Computed values

Crystal, Symmetry, System, Method, Remark, Result, experimental value
IrRu₃, "Pm3̄m, no. 221", -, GGA-PBE, -, volume per atom 14.0 A^3/atom, -
NiAs-type ScTe, P63/mmc, -2.4% uniaxial strain along [0001], MACE-MPA-0 (machine-learned potential), without LO-TO splitting, top zone-centre optical mode 185 cm^-1, -
quartz (silicon dioxide), "P3₁21, no. 152", "+2% biaxial strain in the (0001) plane, other dimensions held", mBJ, doubtful, directionally averaged hole effective mass (harmonic mean) 4.308 m_e, -
rock-salt SrS, Fm-3m, -, PBE+D3, -, volume per atom 27.2 A^3/atom, volume = 27.27 Å³/atom (diffraction)
AlNiRu₂, "F4̄3m, no. 216", -, PET-OMat-S (machine-learned potential), -, formation enthalpy -0.08 eV per atom, -
AlCu₃O₆Rh₂, "C2/m, no. 12", -, GGA-PBEsol, -, "speed of sound (shear waves, polycrystal) 2.898 km s⁻¹; elastic-constant Debye temperature TD 437.1 K", -
NTiW, "R3m, no. 160", -, GGA-PBEsol, -, "ρ × λ (directional average) 10.19 10⁻¹⁶ Ω m²; in-plane ρ0 × λ (⊥ c) 10.45 10⁻¹⁶ Ω m²; (ρλ)_c 9.709 10⁻¹⁶ Ω m²; ν_VRH 0.354; polycrystalline P-wave velocity 5.855 km s⁻¹; speed of sound (shear waves, polycrystal) 2.786 km s⁻¹", -
ordered Mg₀.₅Cd₀.₅Te, "P3m1, no. 156", -, PET-OMAD-S (machine-learned potential), -, volume per atom 33.8 A^3/atom, -
B4 zinc(II) oxide, -, +1.5% biaxial strain in the (0001) plane, PBE0@PBE, -, theoretical electronic band gap 3.33 eV, "unstrained ZnO (wurtzite, P63mc): band gap = 3.38 eV"
CsCl-type CaTl, "Pm3̄m, no. 221", -, optB88-vdW, -, formation enthalpy -0.50 eV per atom, formation enthalpy = -163.2 kJ/mol
PbFCl-type lanthanum fluoride sulfide, -, -, PBE0@PBE, -, theoretical electronic band gap 3.16 eV, "optical gap = 3.0 eV (tetragonal, PbFCl type, diffuse reflectance)"
hcp magnesium metal, -, -, GGA-PBEsol, -, volume per atom 22.5 A^3/atom, volume = 23.24 Å³/atom (diffraction)
β-lithium nitride, -, -, GGA-PBEsol, -, elastic-constant Debye temperature TD 853.8 K, "Li3N (alpha, hexagonal, P6/mmm): Debye temperature = 670 K (single crystal, calorimetric, heat-pulse relaxation calorimetry)"
C₃HfTa₂, "I4/mmm, no. 139", on the lattice of Ta2NbC3, r2SCAN meta-GGA, -, (ρλ)_c 8.568 10⁻¹⁶ Ω m², -
rock-salt barium selenide, -, at 2 GPa, HSE06@PBE, -, theoretical electronic band gap 2.62 eV, "BaSe (NaCl structure, Fm-3m) at ambient pressure: band gap = 3.42 eV (2 K, indirect, X-Gamma)"
As₂Mg₂Sr, "P3̄m1, no. 164", on the lattice of CaMg2As2, GGA-PBEsol, -, mean NN distance 2.720 Å; Sr-site bond length averaged over the 6 nearest neighbours 3.081 Å, -